[DFT-LDA] ScGaN₂ (scandium gallium nitride) (P3m1, No. 156), (112̄0) surface plane, 8.4 Å film: calculated smallest direct gap = 1.848 eV
[PBE+D3(BJ)] CdI2-type SnSe₂, 2D sheet, 2 layers: calculated smallest direct gap = 0.931 eV [experiment: bulk SnSe2 (CdI2 type, P-3m1): smallest direct gap = 1.97 eV (single crystal, 77 K, allowed direct transitions, optical absorption edge)]
[PBE0@PBE] β-Si3N4 (P63/m), (0001) surface, 7.3 Å film: calculated smallest direct gap = 4.089 eV [experiment: bulk Si3N4 (cubic spinel, Fd-3m): band gap = 4.8 eV (powder, soft X-ray absorption and emission spectroscopy)]
[HSE06@PBE] HfZrS₄ (hafnium zirconium sulfide) (C2/m, No. 12), 2D sheet, 4 layers: calculated smallest direct gap = 1.938 eV
[PBE+D4] SrI₂ (strontium iodide) (Pnma, No. 62), (100) surface plane, 12.6 Å film: calculated smallest direct gap = 3.961 eV
[HSE06@PBE] NaLaTe₂ (sodium lanthanum telluride) (R3̄m, No. 166), (101̄0) surface plane, 7.9 Å film: calculated smallest direct gap = 2.726 eV
[HSEsol] Zn5S3SeTe (Imm2), (010) surface, 3.9 Å film: calculated smallest direct gap = 2.777 eV
[DFT (PBE)] CuPt-ordered AlInP₂(112̄0) slab, 8.1 Å film: calculated smallest direct gap = 1.742 eV [experiment: Al0.5In0.5P (alloy, F-43m): smallest direct gap = 2.61 eV (film, 6e+17 carriers per cm³, p-type cladding layer in laser structure, photoreflectance)]
[DFT (PBE)] GaAlNAs (P3m1), (11-20) surface, 7.2 Å film: calculated smallest direct gap = 0.500 eV
[WC] MgCdCl₄ (magnesium cadmium chloride) (C2/m, No. 12), 2D sheet, 1 layer: calculated smallest direct gap = 4.134 eV
[HSE06@PBE] Na₂HF(110) slab (P4/mmm, No. 123), 9.4 Å film: calculated smallest direct gap = 4.704 eV
[PW91] zinc-blende SnGe(110) slab, 8.8 Å film, hydrogen-capped: calculated smallest direct gap = 0.544 eV